Calculated properties

Formula	Space group	System	Theory	Remark	Result	expt.
tetragonal Ta₈Cr intermetallic	No. 139	-	LDA	-	computed electronic band gap 0.0 eV	-
AgAlS2	P3m1	-	PET-OMat-S (machine-learned potential)	-	E_form -0.7 eV per atom	-
orthorhombic TaVGe (tantalum vanadium germanide)	No. 74	-2.4% uniaxial deformation along [100]	PET-OMat-S (machine-learned potential)	-	cell volume per atom 15 Å³ per atom	-
monteponite (CdO)	-	-	rev-vdW-DF2	-	electronic DOS in a window of about ±0.4 eV centered on the Fermi energy 0.316 states/eV per atom; G_VRH 48.28 GPa; Young's modulus E in the Hill approximation 129.6 GPa; VRH Poisson's ratio 0.342; longitudinal acoustic velocity (polycrystalline average) 5.015 km/s; polycrystalline shear wave velocity 2.458 km/s	-
HfZr2N3	P21/m	-	MACE-MPA-0 (machine-learned potential)	-	cell volume per atom 12 Å³ per atom	-
monoclinic HfNbCoSi₂ (hafnium niobium cobalt silicide)	No. 12	-	MVS	-	electronic DOS in a window of about ±0.2 eV centered on the Fermi energy 0.541 states/eV per atom	-
β-As₂Te₃	-	(0001)-plane biaxial strain: +0.75%	r2SCAN+D3(BJ)	-	cell volume per atom 28 Å³ per atom	unstrained As2Te3 (C2/m): volume 28.35 Å³/atom (300 K, diffraction)
cubic perovskite SrNbO₃	-	(001)-plane biaxial strain: +2%	r2SCAN	-	electronic DOS in a window of about ±0.2 eV centered on the Fermi energy 0.254 states/eV per atom; mean in-plane stress σ∥ (positive = tensile) 7.024 GPa	-
hexagonal TiNiGe (titanium nickel germanide)	No. 189	(101̄0)-plane biaxial strain: +1.6%	HSE06	-	computed electronic band gap 0.0 eV	-
Ag2Co5Cu	Cmmm	-	PBEsol	-	G_VRH 64.47 GPa; Young's modulus E in the Hill approximation 173.3 GPa; VRH Poisson's ratio 0.344; longitudinal acoustic velocity (polycrystalline average) 5.252 km/s; polycrystalline shear wave velocity 2.563 km/s; θD from the mean sound velocity 373.0 K	-
trigonal Zr₂Sn₂S₅Se₃	No. 156	under 4 GPa pressure	TPSSh	-	computed electronic band gap 0.9 eV	-
triclinic SrCu₂AsF₈	No. 2	-	TM	doubtful: it includes the strain energy of another functional's geometry	E_form -2.2 eV per atom	-
hexagonal LiICl₂	No. 194	under 0.5 GPa pressure	PBEsol	-	CBM effective mass 0.49 m_e	-
tetragonal La₂NiO₄ (lanthanum nickel oxide)	No. 139	(001)-plane biaxial strain: -1%	MACE-MPA-0 (machine-learned potential)	-	cell volume per atom 13 Å³ per atom	unstrained La2NiO4 (I4/mmm): volume 13.52 Å³/atom (diffraction)
monoclinic Na₂LaYSe₄ (sodium lanthanum yttrium selenide)	No. 10	-	SCAN	-	computed lowest direct band-gap energy E_dir 2.425 eV	-
orthorhombic Rb₂CuPo₂	No. 72	(001) biaxial strain, ε∥ = +1.5%, ε⊥ = 0	PET-MAD-S 1.6 (machine-learned potential)	-	strain energy 1.940 meV atom⁻¹; mean in-plane stress σ∥ (positive = tensile) 0.506 GPa	-
A-La₂O₃	-	+1.8% shear deformation between [112̄0] and [11̄00]	r2SCAN	-	strain energy 0.717 meV atom⁻¹; τ 0.770 GPa	-
tetragonal RuRhCo₂Al₄ intermetallic	No. 139	-	r2SCAN	-	lattice constant a 4.122 Å; lattice constant c 11.57 Å; mass density 7.259 g/cc; ⟨dNN⟩ 2.504 Å; shortest Ru–X distance (X in the first shell) 2.545 Å; d_max from Ru to its first coordination shell 2.545 Å	-
MnB2SiO6	R-3	-	r2SCAN	doubtful	directionally averaged hole effective mass (harmonic mean) 5.182 m_e	-
tetragonal HgIrLi₂ intermetallic	No. 139	-	PBEsol	-	cell volume per atom 15 Å³ per atom	-
monoclinic GeF₄	No. 15	(010)-plane biaxial strain: +3%	HSE06+D3	-	d_max from F to its first coordination shell 1.690 Å; strain along the (010) plane normal -1.655 %	-
tetragonal ZrGeO₄	No. 141	-	MACE-MPA-0 (machine-learned potential)	-	elastic stiffness coefficient c44 79.38 GPa; VRH Poisson's ratio 0.321; longitudinal acoustic velocity (polycrystalline average) 7.503 km/s; polycrystalline shear wave velocity 3.854 km/s; θD from the mean sound velocity 558.0 K	-
GaSCl	P3m1	-	rev-vdW-DF2	-	cell volume per atom 24 Å³ per atom	-
tetragonal Ca₂CuGa₃Al₄ intermetallic	No. 115	-	r2SCAN	-	elastic stiffness coefficient c33 153.7 GPa; elastic stiffness coefficient c44 32.86 GPa; VRH Poisson's ratio 0.264; longitudinal acoustic velocity (polycrystalline average) 5.501 km/s; polycrystalline shear wave velocity 3.114 km/s; θD from the mean sound velocity 385.1 K	-
1T-WS2	P-3m1	-	sX-LDA	-	computed electronic band gap 0.0 eV	WS2 (P63/mmc): band gap 1.3 eV (single crystal, p-type)
VMo2S4	C2/m	-	PBEsol	-	electronic DOS in a window of about ±0.2 eV centered on the Fermi energy 0.560 states/eV per atom; spin polarisation in the vicinity of the Fermi level -11.76 %; highest spin moment of any atom 1.254 Bohr magnetons	-
rhombohedral Pb₅SnZnSe₇ (lead tin zinc selenide)	No. 160	+1% uniaxial deformation along [0001]	PET-OMAD-S (machine-learned potential)	-	strain energy 0.320 meV atom⁻¹; uniaxial stress (+ tensile, − compressive) 0.402 GPa	-
orthorhombic Nb₂RuIrO₈ (niobium ruthenium iridium oxide)	No. 44	-	MACE-MPA-0 (machine-learned potential)	-	cell volume per atom 12 Å³ per atom	-
AgAuGa2Se4	Ama2	-	PET-MAD-S 1.6 (machine-learned potential)	-	E_form -0.4 eV per atom	-
ZnGa2GeN4	I-42m	-	N12	-	elastic stiffness coefficient c33 273.0 GPa; elastic stiffness coefficient c44 154.0 GPa; VRH Poisson's ratio 0.259; longitudinal acoustic velocity (polycrystalline average) 7.301 km/s; polycrystalline shear wave velocity 4.164 km/s; θD from the mean sound velocity 615.5 K	-
tetragonal BP	No. 136	-	HSE06	-	CBM effective mass 0.34 m_e	BP (zincblende, F-43m): electron mass 0.67 m_e (300 K)
tetragonal La₂CrAlO₆ (lanthanum chromium aluminum oxide)	No. 123	-	M05-2X	not the ground state	magnetic moment 0.3 μB per atom	-